Simulation summary

PbSnTe2 in R3m, -2.4% uniaxial strain along [1-100] by optB88-vdW => volume 35 Å^3/atom
NO2 (nitrogen(IV) oxide) in No. 2, P = 8 GPa by r2SCAN+D4 => theoretical smallest valence-to-conduction band gap at the same k-point 2.293 eV
MgS (magnesium monosulfide) in No. 136 by mBEEF => volume 23 Å^3/atom [expt.: MgS (Fm-3m): volume 17.61 Å³/atom (diffraction)]
Y2GaSi2 in No. 71 by DFT-LDA => E_f -0.8 eV/atom
Hf3ZrO8 in No. 1 by revPBE0 (remark: doubtful: it includes the strain energy of another functional's geometry) => mixing energy relative to HfO2 and ZrO2 in the Pca21 structure 0.371 meV per atom
Pd3PtAu2In6 in Immm by DFT-LDA (remark: doubtful: it includes the strain energy of another functional's geometry) => mixing energy relative to PdPtIn2 and PdAuIn2 in the Fm-3m structure -7.396 meV per atom
cinnabar-type cadmium(II) telluride in No. 152, +1% strain along [1-100], no Poisson relaxation by GGA-PBEsol => strain energy per atom 0.434 meV per atom, uniaxial stress σ (positive in tension) 0.658 GPa
RbLiMgS2 in I-4m2 by GGA-PBEsol => hole eff. mass (directional harmonic avg.) 1.268 m_0, VRH shear modulus G 15.57 GPa, aggregate Young's modulus Y (VRH) 39.26 GPa, stiffness matrix element C11 68.06 GPa, stiffness matrix element C12 9.38 GPa